First-principles data

DFT-LDA run on SnGeSeTe [P21/m] (remark: doubtful: it includes the strain energy of another functional's geometry) finished: formation energy per atom = -0.2 eV per atom
DFT (PBE) run on HfZrO4 [P21/c], (010) surface, 9.8 Å film finished: ionization energy = 7.6 eV
DFT (PBEsol) run on Rb2B2SeS5 [P21] finished: formation energy per atom = -0.7 eV per atom
HSE06@PBE run on zinc-blende InP(110) [F-43m], 16.6 Å thick layer finished: calculated energy gap = 1.7 eV [experiment: bulk InP (cubic (-43m), F-43m): band gap 1.35 eV]
DFT (PBE) run on L1₂-ordered AgPt3, Au on the Ag site, 1 of 8 replaced finished: density of states within about 0.4 eV of the Fermi energy = 0.917 states/eV per atom
DFT (PBE) run on HfZrGe2O8 [I-4m2] finished: hole effective mass (harmonic mean over directions) = 2.463 m₀
DFT (PBEsol) run on cubic Li2S(111), 9.9 Å thick layer finished: ionization energy = 4.7 eV
DFT (PBE) run on YScNb2O8 [P2] finished: mean atomic volume = 12 Å^3/atom
DFT-LDA run on BeSiCTe [R3m], atomically thin sheet, 3-layer slab finished: density of states within about 0.2 eV of the Fermi energy = 0.179 states/eV per atom
r2SCAN meta-GGA run on Sn2GeGa5 [P3m1] finished: density of states within about 0.4 eV of the Fermi energy = 0.411 states/eV per atom
EAM (force field) run on fcc Au(111), 11.7 Å thick layer finished: surface formation energy = 1.2 J/m^2 [experiment: Au (Fm-3m): mean surface energy 1.37 J/m² (in ultra high vacuum or helium)]
MACE-MPA-0 (machine-learned potential) run on CuAu-ordered AgInSe2 finished: mean atomic volume = 29 Å^3/atom [experiment: AgInSe2 (I-42d): volume 27.00 Å³/atom (diffraction)]